Simulation summary

Formula & Space group & Case & Functional & Remark & Result & experimental value \\
\hline
Rh₄PdNiS₈ & F-43m, No. 216 & at 1.5 GPa & DFT (PBE) & - & lattice constant a 9.806 Å; density 5.870 g/cm³; mean distance to the nearest neighbour 2.292 Å; shortest distance from Rh to its first shell of neighbours 2.360 Å; longest distance from Rh to its first shell of neighbours 2.387 Å; change in volume -1.220 % & - \\
Al₄Se₃Te₃ & P2/m, No. 10 & -0.5% equibiaxial strain in (001) & PBE+D3(BJ) & - & lattice constant a 6.597 Å; lattice constant b 3.745 Å; lattice constant c 9.671 Å; density 5.057 g/cm³; mean distance to the nearest neighbour 2.567 Å; shortest distance from Se to its first shell of neighbours 2.443 Å & - \\
Cr3Si-type Nb₃Sb & - & +2% equibiaxial strain in (111) & DFT (r2SCAN) & - & lattice constant a 5.319 Å; density 8.845 g/cm³; mean distance to the nearest neighbour 2.734 Å; shortest distance from Nb to its first shell of neighbours 2.660 Å; longest distance from Nb to its first shell of neighbours 3.335 Å; strain normal to the (111) plane -1.854 % & unstrained Nb3Sb (A15, Pm-3n): a = 5.262 Å; unstrained Nb3Sb (β-W, Pm-3n): density = 8.83 g/cm³ \\
Li2ZrWO6 & R3 & -1.5% biaxial strain in the (0001) plane & DFT (PBEsol) & - & lattice constant a 5.089 Å; lattice constant c 14.01 Å; density 6.105 g/cm³; mean distance to the nearest neighbour 1.932 Å; shortest distance from O to its first shell of neighbours 1.863 Å; longest distance from O to its first shell of neighbours 2.279 Å & - \\
Al₂Ga₂N₃Sb & Pm, No. 6 & -2.25% equibiaxial strain in (001) & DFT (r2SCAN) & - & lattice constant a 4.425 Å; lattice constant b 3.119 Å; lattice constant c 8.361 Å; density 5.143 g/cm³; mean distance to the nearest neighbour 1.985 Å; shortest distance from N to its first shell of neighbours 1.799 Å & - \\
CrVO₂F₂ & C2/c, No. 15 & - & PBE+U & - & lattice constant a 11.99 Å; lattice constant b 5.089 Å; lattice constant c 5.694 Å; β of the conventional cell 90.70 ° & - \\
Al₂Sc₃N₅ & R-3m, No. 166 & - & DFT (PBE) & - & lattice constant a 3.086 Å; lattice constant c 37.49 Å; density 4.170 g/cm³; mean distance to the nearest neighbour 2.156 Å; shortest distance from N to its first shell of neighbours 2.112 Å; longest distance from N to its first shell of neighbours 2.222 Å & - \\
Eu2Zn3Si & Pmc21 & - & PBE+U & - & lattice constant a 4.552 Å; lattice constant b 7.806 Å; lattice constant c 7.547 Å & - \\
In3GaSe4 & Cm & +2.4% uniaxial strain along [010] & PBE+D3(BJ) & - & lattice constant a 16.49 Å; lattice constant b 4.060 Å; lattice constant c 6.839 Å; density 5.341 g/cm³; mean distance to the nearest neighbour 2.592 Å; shortest distance from Se to its first shell of neighbours 2.483 Å & - \\
AlBiO₃ & Pmm2, No. 25 & at 6 GPa & DFT (PBE) & - & lattice constant a 2.983 Å; lattice constant b 3.886 Å; lattice constant c 5.149 Å; density 7.902 g/cm³; mean distance to the nearest neighbour 1.992 Å; shortest distance from O to its first shell of neighbours 1.896 Å & AlBiO3 (perovskite, R3c) at ambient pressure: density = 8.201 g/cm³ (from unit-cell volume) \\
SbB₂As₃ & P-6m2, No. 187 & - & PBE+D3(BJ) & - & lattice constant a 3.442 Å; lattice constant c 24.30 Å; density 4.904 g/cm³ & - \\
Zn₂SSe & P3m1, No. 156 & -0.75% equibiaxial strain in (0001) & DFT (LDA) & - & lattice constant a 3.810 Å; lattice constant c 6.347 Å; density 5.031 g/cm³; mean distance to the nearest neighbour 2.321 Å; shortest distance from S to its first shell of neighbours 2.293 Å; longest distance from S to its first shell of neighbours 2.318 Å & - \\
water & P4₂nm, No. 102 & +1.2% uniaxial deformation along [001] & r²SCAN+D3(BJ) & doubtful & lattice constant a 3.334 Å & - \\
Ga₂SiTe & P3m1, No. 156 & -1% equibiaxial strain in (0001) & PBE+D3(BJ) & - & lattice constant a 4.108 Å; lattice constant c 6.950 Å; density 4.824 g/cm³; mean distance to the nearest neighbour 2.481 Å; shortest distance from Te to its first shell of neighbours 2.714 Å; longest distance from Te to its first shell of neighbours 2.857 Å & - \\
NbTaN₂ & P-6m2, No. 187 & - & DFT (PBE) & - & lattice constant a 2.956 Å; lattice constant c 11.57 Å; density 11.46 g/cm³; mean distance to the nearest neighbour 2.233 Å & - \\
RhSi & P21/c & -0.5% biaxial strain in the (100) plane & DFT (PBE) & - & lattice constant a 4.638 Å; lattice constant b 4.584 Å; lattice constant c 5.608 Å; density 8.050 g/cm³; mean distance to the nearest neighbour 2.417 Å; shortest distance from Si to its first shell of neighbours 2.417 Å & RhSi (P21/c): a = 4.588, b = 4.568, c = 5.535 Å (on the paper's own axes); unstrained RhSi (B20, P213): density = 8.3 g/cm³ \\